- tetragonal Li₂RuIrNi₂Ga₂ (space group P4̄m2), 2 + 2 superlattice: SevenNet-l3i5 (machine-learned potential) volume 12.5 Å³ per atom
- orthorhombic SnPbO₂ (space group Pbcm), 2 + 2 superlattice: r2SCAN+rVV10 volume 18.6 Å³ per atom
- monoclinic Ca₂Sn₄Se₃S₃ (space group P2/c), 2 + 2 superlattice: DFT-PBEsol volume 25.0 Å³ per atom
- hexagonal TiCu₂ (space group P6/mmm): PET-OMat-S (machine-learned potential) volume 13.2 Å³ per atom
- monoclinic ZrTiSi₄ (space group C2/m), 2 + 2 superlattice: DFT-PBEsol volume 15.1 Å³ per atom
- orthorhombic RhPb₂ (space group Cmce): MACE-MPA-0 (machine-learned potential) volume 23.8 Å³ per atom [measured: RhPb2 (I4/mcm): volume = 21.64 Å³/atom (diffraction)]
- rhombohedral Sc₄Os₃Ru₃Co₂ (space group R3̄m), 1 + 1 superlattice: DFT-HSE06 volume 15.8 Å³ per atom
- tetragonal Pd₂AgZn (space group P4/mmm): HSE12s volume 15.3 Å³ per atom